First-principles data

## ZnCdO2 (space group Cm), -0.5% axial strain in the [010] direction
GGA-PBE results
strain-induced change in total energy: 0.104 meV/atom
σ (uniaxial, tension positive): -0.402 GPa

## CuO (space group P63/mmc), +3% biaxial strain in the (0001) plane
PBE+D3(BJ) results
remark: doubtful
mean density of states in a window of roughly ±0.4 eV centred on E_F: 1.061 states/eV per atom

## Co3Th (space group R-3m), (0001) plane strained biaxially by +0.5%
GGA-PBEsol results
lattice strain Δd/d_0 of the (0001) planes: -0.444 %

## Ba3S2Se (space group P-6m2)
HSE06@PBE results
computed band gap E_g: 2.94 eV

## TiNb3O8 (space group P2/m), -1.5% axial strain in the [001] direction
GGA-PBEsol results
volume per atom: 11.3 Å³/atom

## Ga4As3Bi (space group Pmm2), +1.5% biaxial strain in the (001) plane, other dimensions held
GGA-PBEsol results
mean density of states in a window of roughly ±0.2 eV centred on E_F: 0.022 states/eV per atom
strain-induced change in total energy: 4.180 meV/atom
mean biaxial stress (tension positive): 1.900 GPa

## vanadium(IV) selenide (VSe2) (space group Pa-3)
PBE+D3(BJ) results
remark: doubtful
net magnetization: 1.00 μB/atom

## ZnPdAu3Co3 (space group P4mm), with the lattice vectors of Co3Pt3PdZn
AM05 results
computed band gap E_g: 0.00 eV

## Ge3Si (space group P3m1), (0001) plane strained biaxially by -1.5%
PET-OMat-S (machine-learned potential) results
lowest q = 0 optical phonon frequency ν_opt (minus sign if imaginary): 52.22 cm⁻¹

## ZnMg7O8 (space group P2/m), ε_biax = +3% in the (010) plane, all other strains zero
revPBE+D3(BJ) results
computed band gap E_g: 3.18 eV

## MgCu2-type V2Zr
r²SCAN results
mean density of states in a window of roughly ±0.2 eV centred on E_F: 2.105 states/eV per atom

## rock-salt sodium iodide, (001) plane strained biaxially by -1.2%
GGA-PBEsol results
remark: without LO-TO splitting
ω_max(Γ): 134 cm⁻¹
expt.: NaI (Fm-3m): highest zone-centre phonon = 115 cm⁻¹ (film, far-infrared transmission)

## Al3CuRh (space group P-3m1)
GGA-PBE results
enthalpy of formation: -0.59 eV/atom

## Sn5Li13 (space group P-3m1)
DFT-LDA results
mean density of states in a window of roughly ±0.4 eV centred on E_F: 0.182 states/eV per atom

## GaInCu2O4 (space group C2/m)
r²SCAN results
shortest Ga nearest-neighbour distance: 1.980 Å
longest Ga bond length in the first coordination shell: 2.035 Å

## W4Ta (space group Fmmm)
GGA-PBE results
density ρ: 18.50 g/cc
mean nearest-neighbour (NN) spacing: 2.750 Å
a: 3.200 Å
b-axis lattice constant: 4.540 Å
lattice constant c: 22.65 Å
W-site bond length averaged over the 8 nearest neighbours: 2.770 Å

## Co2GeSi (space group P21), -0.8% biaxial strain in the (100) plane
GGA-PBEsol results
strain-induced change in total energy: 1.698 meV/atom
mean biaxial stress (tension positive): -2.955 GPa

## cubic perovskite caesium germanium iodide
SCAN results
hole effective mass (harmonic mean over directions): 0.043 m_0

## InAsSTe2, isolated sheet
PET-OMAD-S (machine-learned potential) results
enthalpy of formation: -0.07 eV/atom

## Nb2TaC3 (space group P-3m1), +1.2% axial strain in the [0001] direction
GGA-PBE results
average strain perpendicular to the loading direction: -0.303 %

## Sr4P2O (space group I4/mmm), with the lattice vectors of Sr4As2O
GGA-PBE results
elastic stiffness constant C33: 77.55 GPa
elastic stiffness constant C44: 26.17 GPa
ν (Hill average): 0.207
aggregate compressional wave velocity V_P: 4.734 km s⁻¹
v_t (polycrystal): 2.878 km s⁻¹
Debye temperature Θ_D from the average sound velocity: 311.7 K

## SnLi2Mg (space group Fm-3m)
GGA-PBE results
mean density of states in a window of roughly ±0.2 eV centred on E_F: 0.235 states/eV per atom
Fermi velocity averaged over the Fermi surface: 8.007 10⁵ m/s

## Cu3Au-type Ir3Ta
DFT-LDA results
mean density of states in a window of roughly ±0.2 eV centred on E_F: 0.377 states/eV per atom
Fermi velocity averaged over the Fermi surface: 6.007 10⁵ m/s

## HfTiSi2O8 (space group Immm)
r²SCAN results
lowest q = 0 optical phonon frequency ν_opt (minus sign if imaginary): 73.76 cm⁻¹

## PbSi2CGe2 (space group P3m1)
AM05 results
volume per atom: 18.3 Å³/atom

## TiGeSi (space group Fdd2)
GGA-PBEsol results
computed band gap E_g: 0.00 eV

## TaHfSSe3, isolated sheet, biaxial in-plane strain ε = -1.6%
GGA-PBEsol results
remark: doubtful
workfunction: 4.97 eV

## Heusler AlMn2V
GGA-PBEsol results
remark: doubtful
density ρ: 6.590 g/cc
mean nearest-neighbour (NN) spacing: 2.486 Å
a: 5.742 Å
Mn-site bond length averaged over the 8 nearest neighbours: 2.486 Å
expt.: a = 5.897 Å (L2_1 Heusler, polycrystal, 298 K, annealed, X-ray diffraction)

## Ga4Eu (space group I4/mmm), (001) plane strained biaxially by +3%
PET-OMat-S (machine-learned potential) results
volume per atom: 21.7 Å³/atom
expt.: unstrained Ga4Eu (I4/mmm): volume = 20.94 Å³/atom (diffraction)

## PbAl2S4 (space group Cccm), +1% biaxial strain in the (001) plane
GGA-PBEsol results
computed smallest valence-to-conduction band gap at the same k-point: 2.566 eV

## GaCoCr2 (space group Fm-3m), at 1.5 GPa
GGA-PBE results
volume per atom: 12.8 Å³/atom

## MoWS4, isolated sheet, biaxial in-plane strain ε = +1%
Stillinger-Weber (force field) results
strain-induced change in total energy: 2.496 meV/atom
average in-plane stress σ_2D (+ tensile, − compressive): 1.382 N/m